Calculated properties

crystal & space group & case & functional & remark & result & experimental value \\
\hline
tetragonal NiMnSe2 & P-4m2, No. 115 & - & r2SCAN & - & power reflection coefficient at 589 nm 36.56 %; 589 nm refractive index 2.587; extinction coefficient κ (λ = 589 nm) 1.857; 193 nm refractive index 1.465; extinction coefficient κ (λ = 193 nm) 1.405 & - \\
tetragonal AuCuBa4As2 & P4/mmm, No. 123 & 1/1 SL & r2SCAN & - & average electron effective mass 0.17 m_e & - \\
orthorhombic ZrGeO4 & Cmmm, No. 65 & - & rigid-ion Morse (force field) & - & K0 275 GPa & ZrGeO4 (I41/a): bulk modulus = 238 GPa (high-pressure angle-dispersive powder X-ray diffraction) \\
orthorhombic Cu2Ag & Cmcm, No. 63 & - & EAM (force field) & doubtful: it relaxed to a cell whose proportions differ from the given one's by over 8% & K0 119 GPa & - \\
orthorhombic WVLa2N4 & Pmmm, No. 47 & 3/3 SL & HSE06 & - & calculated bandgap 0.0 eV & - \\
orthorhombic PbMgBa & Pnma, No. 62 & - & PET-OMAD-S (machine-learned potential) & - & formation energy -0.5 eV per atom & - \\
rhombohedral CdZnC2N4 & R-3m, No. 166 & 2/2 SL & rVV10 & - & volume 12 Å³/atom & - \\
monoclinic MgSrBa2Se2S2 & P2/m, No. 10 & 2/2 SL & PBEsol & - & volume 28 Å³/atom & - \\
Ba2GaNbO6 & Fm-3m & - & r²SCAN+rVV10 & doubtful & directional harmonic mean hole mass ⟨1/mh*⟩⁻¹ 1.343 m_e & - \\
ZrNbC & P-3m1 & 4 + 4 superlattice & LDA & doubtful: it includes the strain energy of another functional's geometry & formation energy -0.6 eV per atom & - \\
hexagonal Ni4Ru3Co3Y2 & P6/mmm, No. 191 & 2/2 SL & PBEsol & - & magnetic moment 0.4 μ_B/atom & - \\
Mn2Co4SiGe & P4/nmm & 2 + 2 superlattice & PBEsol+DMFT & - & largest persistent d-electron local moment in the paramagnet 3.358 μ_B; maximum instantaneous local moment of a d shell 3.545 μ_B & - \\